Simulation summary

r²SCAN gives Ca4Mn6O13 (space group Fmm2) a largest on-site spin moment of 3.490 μ_B.

r²SCAN predicts that IGZO (InGaZnO4) (space group R3m) (-4.5% strain applied along the [0001] axis) has a calculated E_g (direct) of 1.909 eV. As measured, unstrained InGaZnO4 (R-3m) has a band gap of 3.27 eV (powder, optical gap).

r²SCAN gives wurtzite AlP (space group P63mc) a volume per atom of 20.5 Å³/atom.

PBEsol gives KBiRu2O6 (space group Imm2) (-3% strain applied along the [001] axis) a volume per atom of 11.8 Å³/atom.

PBEsol predicts that YLuSi2O7 (space group C2/m) (under biaxial strain of -0.5% in the (100) plane) has a hole effective mass (harmonic mean over directions) of 2.764 m₀, a strain energy E_s of 0.513 meV per atom and a mean in-plane stress σ_∥ (positive = tensile) of -1.129 GPa.

rev-vdW-DF2 predicts that VSn2S6 (space group P-3m1) has a magnetization M of 0.11 μB/atom.

PBE predicts that sodium hexachlorostannate (Na2SnCl6) (space group Fm-3m) has a ρ of 2.502 g/cm^3, an average nearest-neighbour interatomic distance of 2.698 Å, a lattice parameter a of 10.01 Å and a ⟨d_NN⟩ (Na site, 12-fold coordination) of 3.538 Å.

WC predicts that LiBiTi2O6 (space group P4/mmm) has a calculated E_g (direct) of 2.289 eV.

PBEsol gives NbOs2 (space group Fd-3m) a N(E) within ~0.2 eV of E_F of 0.999 states/eV per atom.

LDA gives ordered In0.5Al0.5Sb (space group P-4m2) (under 8 GPa) (remark: without LO-TO splitting) a highest phonon wavenumber at q = 0 (without LO–TO splitting) of 358 cm^-1.

HSE06 predicts that CuGe2Sn3O6 (space group P4mm) (remark: doubtful: a missing or small moment may come from starting with too little spin, or none) has a largest on-site spin moment of 0.017 μ_B.

PBE gives fcc copper a N(E) within ~0.2 eV of E_F of 0.301 states/eV per atom, an average electron speed at the Fermi level of 11.08 10⁵ m/s, a polycrystalline shear modulus in the Voigt-Reuss-Hill approximation of 48.19 GPa, a polycrystalline Young's modulus (Hill) of 129.2 GPa, an elastic stiffness coefficient c11 of 168.5 GPa and an elastic stiffness coefficient c12 of 118.6 GPa. As measured, Cu (Fm-3m) has a shear modulus of 48.3 GPa (293 K, 99.9% purity), a Young's modulus of 130 GPa (soft), a C11 of 168.3 GPa (fcc) and a C12 of 121.4 GPa (cubic, single crystal, 298 K).

r²SCAN gives hexagonal perovskite rubidium nickel chloride (under biaxial strain of -0.75% in the (0001) plane) (remark: doubtful) an electron effective mass of 5.00 m₀.

PBEsol gives ordered Ta0.5Nb0.5C (space group P-6m2) (lattice parameters set to TaNbN2 values) a minimum optical phonon frequency ω_min at the Γ point (imaginary modes negative) of 144.5 cm^-1.

rev-vdW-DF2 gives MgSnS3 (space group R3m) an enthalpy of formation of -0.77 eV atom⁻¹.

r²SCAN gives RhBi2 (space group P21/c) a volume per atom of 24.8 Å³/atom. Experimentally, it has a volume of 24.14 Å³/atom (diffraction).

rev-vdW-DF2 gives AuBiNH (space group R3m) an enthalpy of formation of 0.65 eV atom⁻¹.

MACE-MPA-0+D3(BJ) (machine-learned potential) gives In2CrO6 (space group P-31m) (-1.5% strain applied along the [0001] axis) a strain energy E_s of 1.112 meV per atom and a uniaxial tensile stress (negative in compression) of -1.946 GPa.

PBE predicts that Mg2SnSiN4 (space group I-4) (+1.5% strain applied along the [100] axis) has a strain energy E_s of 1.058 meV per atom and a uniaxial tensile stress (negative in compression) of 2.111 GPa.

PBE predicts that an atomically thin sheet of ordered HfSe1.5S1.5 has a calculated bandgap energy of 0.43 eV.

r2SCAN+rVV10 predicts that face-centered cubic palladium has an elastic stiffness coefficient c44 of 65.87 GPa. As measured, Pd (Fm-3m) has a C44 of 71.73 GPa (fcc, single crystal, 300 K, adiabatic).

HSE06@PBE predicts that yttrium oxyselenide (Y2O2Se) (space group P-3m1) ([0001] axis strained by +2%, remaining dimensions unchanged) has a calculated E_g (direct) of 3.189 eV.

r2SCAN+rVV10 gives BaSrHf2O6 (space group P4/mmm) (under biaxial strain of -1.5% in the (001) plane) a volume per atom of 13.7 Å³/atom.

PBEsol+U gives Mg5ZnO6 (space group C2/m) a volume per atom of 9.3 Å³/atom.

MACE-MPA-0 (machine-learned potential) gives LaBiRu2O6 (space group R3) an incompressibility of 135 GPa.

PBE+D3(BJ) gives Cu4OS (space group P-43m) (+1% uniaxial strain along [111]) a strain energy E_s of -0.016 meV per atom and a uniaxial tensile stress (negative in compression) of -0.064 GPa.

mBJ predicts that Fe2P-type barium iodide has a calculated bandgap energy of 3.83 eV.

PBE predicts that MoRuN2 (space group Pnnm) has a N(E) within ~0.2 eV of E_F of 0.779 states/eV per atom.

MACE-MPA-0 (machine-learned potential) predicts that BaReO3 (space group P63mc) (remark: doubtful: it relaxed to a cell whose proportions differ from the given one's by over 8%) has an incompressibility of 59 GPa.

mBJ predicts that anatase TiO2 (space group I41/amd) has an electron effective mass of 0.86 m₀. In the lab, TiO2 (I41/amd) shows an electron mass of 1 m_e (anatase, smallest effective mass, slightly oxygen-deficient).

PBEsol predicts that BaSr2Ge3O9 (space group P4/mmm) has a N(E) within ~0.4 eV of E_F of 0.162 states/eV per atom.

PBE gives WTiV2O8 (space group P2/m) (under 4 GPa) a maximum distance from V to its first-shell neighbors of 2.016 Å and a relative volume variation of -1.840 %.